[LAK] RbCO3 in R-3c: calculated VBM–CBM gap = 0.00 eV
[TM] MgYZn2 in Fm-3m: calculated VBM–CBM gap = 0.00 eV
[HSE] Cs3Ag3As2 in R-3m: calculated VBM–CBM gap = 2.01 eV
[HSE] ordered In0.2Al0.8N in R-3m, pressurized to 12 GPa: calculated VBM–CBM gap = 4.60 eV; vs measured: In0.2Al0.8N (alloy, P63mc): band gap 4.44 eV (film, in the basal plane, 300 K, spectroscopic ellipsometry)